HfZr₂TaSe₈ [C2/m] by TPSS (remark: doubtful: it includes the strain energy of another functional's geometry) → E_f -1.22 eV/atom
magnesium metastannate [P4mm] by PBE+D3(BJ) → E_f -1.78 eV/atom
Cr₂Ni₁₂P₇ [P6̄] by GGA-PBE → E_f -0.48 eV/atom
Ti2PdPtGeSi [Pmm2] by PET-OMat-S (machine-learned potential) → E_f -0.77 eV/atom
TiVO₄ [I4̄m2] by GGA-PBE → E_f -2.66 eV/atom
ordered Hf₀.₇₅Ti₀.₂₅O₂ [Cmmm] by GGA-PBE (remark: doubtful: it includes the strain energy of another functional's geometry) → E_f -3.32 eV/atom
SrNi₃O₄ [R3̄c] by PBE+U → E_f -1.39 eV/atom
LiV2O4 [Fd-3m], started as Fd-3m by vdW-DF → E_f -2.58 eV/atom
Fe₂CoPt₂ [I4mm] by revTPSS (remark: doubtful: it includes the strain energy of another functional's geometry) → E_f -0.08 eV/atom
SnSiO4 [Cmmm] by DFT-LDA → E_f -2.34 eV/atom
ZrNb3Si4 [Pmm2] by MS2 (remark: doubtful: it includes the strain energy of another functional's geometry) → E_f -0.30 eV/atom
Al₃PAs₂ [Cc] by WC → E_f -0.50 eV/atom
perovskite potassium tantalum oxide by PW91 → E_f -2.88 eV/atom; vs experiment: formation enthalpy = -1408 kJ/mol (perovskite, powder, calorimetry)
rock salt indium monophosphide by GGA-PBE → E_f 0.01 eV/atom; vs experiment: InP (F-43m): formation enthalpy = -88.7 kJ/mol (298 K)
SnSiC2 [R3m] by SevenNet-0 (machine-learned potential) → E_f 0.41 eV/atom
NbRe2 [P-3m1] by MACE-MPA-0 (machine-learned potential) → E_f 0.14 eV/atom